Calculated properties

Sr4MgO5 (I4/mmm) by r2SCAN meta-GGA -> calculated band gap 3.62 eV
Y3Ni2Ag3 (P-62m), (0001) in-plane biaxial strain of -2% by r2SCAN meta-GGA -> V/N 20.0 Å3/atom
Na2Ga2S3Se (R3m) by r²SCAN+D3(BJ) -> N(E) within ~0.2 eV of E_F 0.689 states/eV per atom
LiHg2GaTe4 (I-4) by DFT (PBEsol) -> average electron effective mass 0.07 m₀
Ta12NiRh3 (Fm-3) by PET-OMat-S (machine-learned potential) -> Hill shear modulus 83.15 GPa, VRH Young's modulus 219.4 GPa, stiffness matrix element C11 390.0 GPa, stiffness matrix element C12 108.5 GPa, stiffness matrix element C44 57.62 GPa, ν (Hill average) 0.319
Y2Rh5P2 (P4/mmm) by DFT (PBEsol) -> Hill shear modulus 88.79 GPa, VRH Young's modulus 226.7 GPa, stiffness matrix element C11 278.6 GPa, stiffness matrix element C12 115.6 GPa, stiffness matrix element C13 120.8 GPa, stiffness matrix element C33 252.7 GPa
BaPtCdGa2 (I-4m2), uniaxial [110] strain of -2.25% by DFT (PBEsol) -> N(E) within ~0.2 eV of E_F 0.668 states/eV per atom, E_strained − E_unstrained 1.240 meV/atom, uniaxial stress (tension positive) -0.780 GPa
MgHg2S3 (Cm), Cm-ordered by HSE06 hybrid DFT -> ρ 5.806 g/cc, average nearest-neighbor distance ⟨d_NN⟩ 2.500 Å, a-axis length 7.157 Å, cell parameter along the b axis 12.40 Å, length of lattice vector c 7.135 Å, conventional unit cell angle β 109.5 degrees
FeTlO3 (R-3), +0.75% shear strain between [1-100] and [11-20] by HSE06 hybrid DFT -> max. atomic spin moment m_s 2.874 Bohr magnetons
Zr3Rh2PdAlIn2 (Amm2) by DFT (PBEsol) -> V/N 18.1 Å3/atom
LuGaO3 (Imma) by SevenNet-0+D3(BJ) (machine-learned potential) (remark: without LO-TO splitting) -> highest Γ-point phonon frequency 683 cm-1
CdSnTe2 (P4/mmm), fixed PbSnTe2 cell by PET-OMat-S (machine-learned potential) -> stiffness matrix element C44 14.87 GPa, ν (Hill average) 0.229, polycrystalline longitudinal sound velocity 2.799 km s⁻¹, polycrystalline transverse sound velocity 1.660 km s⁻¹, Debye temperature from elastic wave velocities 168.4 K
Xe (P63/mmc), (0001) in-plane biaxial strain of -2.4% by HSE06+BSE -> ground-state direct-exciton binding energy 1.425 eV, energy of the first bright exciton 5.935 eV, n at 589 nm including e–h interaction 1.594 [experiment: unstrained Xe (fcc, Fm-3m): exciton binding energy = 1.02 eV (Wannier series Rydberg, fitted for n >= 2); unstrained Xe (solid, Fm-3m): refractive index = 1.49 (at 488 nm, 60 K)]
In3Al2Sb3As2 (Cm) by PBE0 -> calculated direct gap E_g,dir 1.382 eV
Li3VO4 (I-43m) by GW (G0W0@r²SCAN) -> calculated direct gap E_g,dir 4.707 eV [experiment: Li3VO4 (Pmn21): optical gap = 3.87 eV (single crystal, UV-visible transmission edge)]
CaYPd4Si2P2 (P4mm), uniaxial [110] strain of +1% by SG4 -> V/N 16.4 Å3/atom
Nb3TeS5 (P31m), fixed Zr3TeS5 cell by DFT-LDA -> N(E) within ~0.2 eV of E_F 0.865 states/eV per atom
MgCdZn5O7 (R3m) by MACE-MPA-0 (machine-learned potential) -> bulk modulus B_0 118 GPa
CSe (Pnma), at 1 GPa by HSE06+D3 (remark: doubtful: two programs disagree under rev-vdW-DF2) -> calculated band gap 3.57 eV
NbIrCuAl (P-43m) by DFT (PBEsol) -> N(E) within ~0.4 eV of E_F 0.527 states/eV per atom, ΔE vs. F-43m order 97.50 meV/atom
CaCd2AsSb (P3m1) by HSE06 hybrid DFT -> calculated band gap 0.45 eV
ordered Ga0.8Al0.2P (I-4m2), at 4.5 GPa by DD-r²SCANH -> calculated band gap 2.26 eV
KAuCdS2 (P2/c), uniaxial [100] strain of -0.5% by r2SCAN meta-GGA -> m_h* (harmonic average over directions) 0.941 m₀, E_strained − E_unstrained 0.077 meV/atom, uniaxial stress (tension positive) -0.123 GPa
LaSn2BiO6 (R-3) by PBE0@PBE -> calculated direct gap E_g,dir 3.063 eV
La2Cr2C3 (C2/m) by HSE06 hybrid DFT -> calculated band gap 0.00 eV
stannite Cu2CdGeSe4 (I-42m), (001) in-plane biaxial strain of -2% by PET-OMat-S (machine-learned potential) -> E_strained − E_unstrained 4.058 meV/atom, average in-plane stress (tensile positive) -1.418 GPa
In3SnBi (P21/m) by MACE-MPA-0 (machine-learned potential) (remark: doubtful: it relaxed to a cell whose proportions differ from the given one's by over 8%) -> softest optical mode frequency at q = 0 (negative if unstable) 18.53 cm-1
Pb5SnS5Te (P3m1), -1.5% equibiaxial strain in (0001), other strain components zero by rev-vdW-DF2 -> calculated band gap 0.00 eV
PdAu2CuIn2 (P3m1) by PET-OMat-S (machine-learned potential) -> formation energy -0.18 eV atom⁻¹
Ni2Si (Pnma), +2% axial strain along [010] at fixed cross-section by r²SCAN+rVV10 -> N(E) within ~0.4 eV of E_F 0.408 states/eV per atom, E_strained − E_unstrained 4.971 meV/atom, uniaxial stress (tension positive) 7.249 GPa
Sb4S3 (R-3m) by rev-vdW-DF2 -> V/N 26.2 Å3/atom
LaAuPb (P63mc), +0.75% shear deformation between [1-100] and [0001] by PBEsol+D3(BJ) -> calculated band gap 0.00 eV